{"formula": "KOH (caustic potash)", "sg": "P2_1/c, monoclinic", "xc": "r2SCAN", "mean atomic volume [A^3/atom]": 14, "experiment": "volume 14.04 Å³/atom (diffraction)"}
{"formula": "hübnerite (manganese(II) tungstate)", "xc": "HSEsol", "Mn spin moment [Bohr magnetons]": 4.15, "experiment": "ordered moment 4.5 μB (wolframite, monoclinic P2/c, for Mn, 9 K, neutron diffraction)"}
{"formula": "orthorhombic GeS", "sg": "Pnma", "xc": "BLYP", "remark": "it relaxed far from the starting structure", "static k value": 5, "experiment": "static permittivity 25.1 (along c)"}
{"formula": "CsBa2SnS4Cl", "sg": "P2_1/c, monoclinic", "xc": "RPBE", "mean atomic volume [A^3/atom]": 34, "experiment": "volume 30.44 Å³/atom (153 K, diffraction)"}
{"formula": "Ti2GeC MAX phase", "sg": "P63/mmc", "xc": "r2SCAN+D4", "elastic stiffness c33 [GPa]": 320, "elastic stiffness c44 [GPa]": 128, "elastic stiffness c66 [GPa]": 113}
{"formula": "LaB4 (lanthanum tetraboride)", "sg": "P4/mbm, tetragonal", "xc": "AM05", "unit-cell parameter a [Å]": 7.260, "c lattice constant [Å]": 4.147, "experiment": "a = 7.323, c = 4.181 Å (tetragonal)"}
{"formula": "C15 Laves phase TaV2", "xc": "r2SCAN+D3", "Ta spin moment [Bohr magnetons]": 0.00, "V spin moment [Bohr magnetons]": 0.00}
{"formula": "RbBiGeS4", "sg": "P2_1/c, monoclinic", "case": "after r2SCAN+rVV10 structural relaxation", "xc": "r2SCAN+rVV10 with independent particles and HSE06's gap, where absorption reaches 1 per μm", "remark": "by direct transitions alone, 0.32 eV above the indirect gap", "calculated Eg^opt [eV]": 2.90, "experiment": "RbBiGeS4 (monoclinic): band gap 2.23 eV"}
{"formula": "B1 strontium monoselenide", "xc": "LAK", "elastic stiffness c33 [GPa]": 106, "elastic stiffness c44 [GPa]": 23.7, "elastic stiffness c66 [GPa]": 23.7}
{"formula": "Cs3Nb2AsSe11", "sg": "Cc, monoclinic", "xc": "r2SCANh", "calculated energy band gap [eV]": 2.0}
{"formula": "zinc-blende cuprous bromide", "xc": "PET-OMat, harmonic, on a structure that the potential relaxed and DFT didn't", "TO phonon frequency at Γ [cm⁻¹]": 124, "experiment": "zone-centre TO phonon 135 cm⁻¹ (zincblende, 40 K)"}
{"formula": "covellite CuS", "sg": "P63/mmc", "xc": "OFR2", "net magnetic moment μ [Bohr magnetons per atom]": 0.0}
{"formula": "orthorhombic europium trifluoride", "xc": "PBE+D3", "mean atomic volume [A^3/atom]": 13, "experiment": "volume 12.74 Å³/atom (diffraction)"}
{"formula": "ZnTa2O6", "sg": "P42/mnm", "xc": "r2SCAN0", "static k value": 35, "experiment": "ZnTa2O6 (Pbcn): static permittivity 38 (ceramic, 298 K)"}
{"formula": "BeSO4", "sg": "I-4", "xc": "rev-vdW-DF2", "calculated direct band gap [eV]": 7.14}
{"formula": "Cd4As2Br3", "sg": "Pa-3", "xc": "revPBE", "calculated direct band gap [eV]": 1.02}
{"formula": "rock-salt RbBr", "sg": "Fm-3m", "xc": "PBE", "compression modulus [GPa]": 12, "experiment": "bulk modulus 13 GPa (rocksalt, 293 K)"}
{"formula": "La2Ti2O7", "sg": "P21", "xc": "vdW-DF-cx", "unit-cell parameter a [Å]": 7.771, "b [Å]": 5.525, "c lattice constant [Å]": 12.982, "unit-cell angle β [°]": 98.64, "experiment": "a = 7.81, b = 5.55, c = 13.02 Å (X-ray diffraction, on the paper's own axes)"}
{"formula": "C15 LuIr2", "xc": "BEEF-vdW", "unit-cell parameter a [Å]": 7.539, "experiment": "a = 7.46 Å (diffraction)"}
{"formula": "siderite (ferrous carbonate)", "sg": "R-3c, rhombohedral", "xc": "PBE+U", "heat of formation [eV atom⁻¹]": -1.7, "experiment": "formation enthalpy -740.6 kJ/mol, or -1.535 eV/atom (298 K)"}
{"formula": "Li2In2SiS6", "sg": "Cc, monoclinic", "xc": "r2SCAN0", "mean atomic volume [A^3/atom]": 22, "experiment": "volume 21.87 Å³/atom (296 K, diffraction)"}
{"formula": "InF3", "sg": "R-3c", "case": "on the r2SCAN structure", "xc": "PBE0", "calculated energy band gap [eV]": 7.2, "experiment": "band gap 8.2 eV"}
{"formula": "Th3P4-type La3S4", "xc": "revTPSS", "net magnetic moment μ [Bohr magnetons per atom]": 0.0}
{"formula": "PbF2", "sg": "Fm-3m", "xc": "r2SCAN", "longitudinal acoustic velocity (vL) [km s⁻¹]": 3.75, "shear sound velocity [km s⁻¹]": 1.77, "TD [K]": 230, "experiment": "longitudinal speed of sound 3.407 km/s (fluorite, single crystal, 298 K, Hill average of single-crystal constants, resonance), transverse speed of sound 1.717 km/s (fluorite, 300 K, Hill average of single-crystal elastic constants, ultrasonic pulse), Debye temperature 219 K (cubic)"}